Q: What does G₀W₀@r2SCAN give for zinc-blende ZnSe [F-43m] (on the r2SCAN structure)?
A: The calculated smallest direct band-gap energy Eg,dir is 2.81 eV.
In the lab, ZnSe (F-43m) shows a band gap of 2.67 eV (zincblende).

Q: What does PBEsol give for D024 TiPd3?
A: The volume per atom is 14.5 Å^3/atom.
In experiments on TiPd3 (Pm-3m), the volume is 13.94 Å³/atom (diffraction).

Q: What does revPBE+D3 give for Fe2Mo3O8 [P6_3mc] (remark: D3 may have made this false)?
A: The spin magnetic moment of Fe is 3.33 μ_B and the spin magnetic moment of Mo is 0.02 μ_B.
As measured, Fe2Mo3O8 (P63mc) has an ordered moment of 4.6 μB (for Fe, 4.2 K, neutron powder diffraction).

Q: What does PBEsol give for rock-salt silver(I) fluoride [Fm-3m] (remark: the same as its TO mode, since it is a metal in this method)?
A: The LO(Γ) frequency is 189 cm^-1.
When it is measured, the zone-centre LO phonon is 9.6 THz (NaCl structure).

Q: What does vdW-DF3-opt2 give for rhenium heptoxide [P2_12_12_1]?
A: The heat of formation is -1.64 eV per atom.
When it is measured, the formation enthalpy is -1240 kJ/mol, or -1.428 eV per atom.

Task: estimate the r2SCAN result for hexagonal tetraphosphorus decaoxide.
Answer: heat of formation -2.03 eV per atom
Measurements on it find a formation enthalpy of -360 kcal/mol for P2O5 (M form, 291 K, from white P, combustion calorimetry).

Task: estimate the PBE+D3 result for barium ferrite [P6_3/mmc] (remark: D3 may have made this false).
Answer: volume per atom 10.6 Å^3/atom
Experimentally, it has a volume of 10.55 Å³/atom (diffraction).

Q: What does PBEsol give for cobalt phosphorus trisulfide [C2/m]?
A: The calculated electronic band gap is 0.00 eV.

Q: What does HSEsol give for γ-silver(I) tungstate?
A: The calculated electronic band gap is 3.20 eV.
When Ag2WO4 (Fd-3m) is measured, the band gap is 3.21 eV (powder, diffuse reflectance).

Q: What does LDA give for NaCl-type tin(II) telluride (remark: without LO-TO splitting)?
A: The highest phonon wavenumber at q = 0 (without LO–TO splitting) is 34 cm^-1.
When it is measured, the zone-centre TO phonon is 3.2 meV (rock salt, 4 K).

Q: What does rev-vdW-DF2 give for CsGdHgSe3 [Cmcm] (remark: in its own antiferromagnetic order)?
A: The magnetic moment is 0.00 Bohr magnetons per atom.

Task: estimate the optB86b-vdW result for hexagonal close-packed lutetium.
Answer: polycrystalline shear modulus G 34.6 GPa, polycrystalline elastic modulus E 84.4 GPa, isotropic Poisson's ratio 0.220, single-crystal elastic constant C11 97.7 GPa, single-crystal elastic constant C12 29.4 GPa and single-crystal elastic constant C13 24.0 GPa
In the lab, Lu (P63/mmc) shows a shear modulus of 27.1 GPa (hcp, 300 K), a Young's modulus of 68.4 GPa (hcp, 300 K), a Poisson's ratio of 0.261 (298 K), a C11 of 86.2 GPa (single crystal), a C12 of 32 GPa (hcp, single crystal, 300 K, adiabatic) and a C13 of 28 GPa (single crystal).

Task: estimate the r2SCANh result for Sr-122 [I4/mmm] (remark: in its own antiferromagnetic order).
Answer: magnetic moment 0.00 Bohr magnetons per atom

Q: What does optB88-vdW give for lutetia [Ia-3]?
A: The compression modulus is 156 GPa.
When Lu2O3 (Ia-3) is measured, the bulk modulus is 161 GPa (powder, sonic resonance).

Q: What does rVV10 give for L21 Ni2VGa?
A: The spin magnetic moment of Ni is 0.00 μ_B and the spin magnetic moment of V is 0.00 μ_B.

Q: What does RPBE give for boron carbide [Cm]?
A: The polycrystalline shear modulus G is 196 GPa, the polycrystalline elastic modulus E is 457 GPa and the isotropic Poisson's ratio is 0.168.
As measured, B4C (R-3m) has a shear modulus of 197.3 GPa (ceramic, 298 K, ultrasonic), a Young's modulus of 450 GPa (technical ceramic) and a Poisson's ratio of 0.188 (ceramic, initial density 2.5 g/cm3).